Within band alignment in G0W0 (on r²SCAN's bands), the AlGeSbO6(110) surface (P4_2nm) is found to have a G0W0 ionization potential of 9.84 eV and a G0W0 electron affinity of the most stable surface of 5.05 eV. Within r²SCAN+rVV10, CsSc20S22 (Pmm2) is found to have a ⟨γ⟩_Wulff of 0.55 J m-2, a fraction of the Wulff shape covered by the predominant {hkl} family of 63 %, an equilibrium crystal shape (ECS) flatness of 3.08, an equilibrium crystal shape (ECS) elongation of 1.02, a sphericity of the Wulff shape of 0.71 and a formation energy at a particle size of 5 nm of -2.036 eV atom⁻¹. Within r²SCAN, HoScReOs3 (R3m) (remark: 4f moments left out) is found to have a magnetic moment of 0.00 Bohr magnetons per atom. PbZr2TiO8 (I-42m) was studied in r²SCAN, where its magnetic moment equals 0.00 Bohr magnetons per atom. Within r²SCAN, SrNd3Os4Si12 (Imm2) is found to have a formation enthalpy of -0.58 eV atom⁻¹. Within an estimate of Ce³⁺'s light (r²SCAN+U ΔSCF and a learned potential's force constants), perovskite CsCaH3 (Pm-3m) is found to have an estimated Ce³⁺ Stokes shift of 0.25 eV and an est. emission FWHM per band (Ce³⁺ doublet, 300 K) of 307 meV. Within r²SCAN, Ra2Zr6N9 (P21/c) is found to have a volume per atom of 15.5 Å³/atom. Within evGW0, Ru2Se3S (P21) is found to have a theoretical band-gap energy of 0.83 eV.